Simulation summary

formula  symmetry  case  measured  theory  volume [Å³/atom]
monoclinic NbAs2  No. 12  +1.2% biaxial strain parallel to (001)  unstrained NbAs2 (C2/m): volume = 18.01 Å³/atom (295 K, diffraction)  DFT (PBEsol)  18.0
mu-Nb7Co6  -  -  -  MACE-MPA-0 (machine-learned potential)  14.4
trigonal Mg5BeS3Se3  No. 156  -  -  PET-MAD-S 1.6 (machine-learned potential)  23.0
Pb4SnS4Te  I4mm  -  -  DFT (r2SCAN)  28.9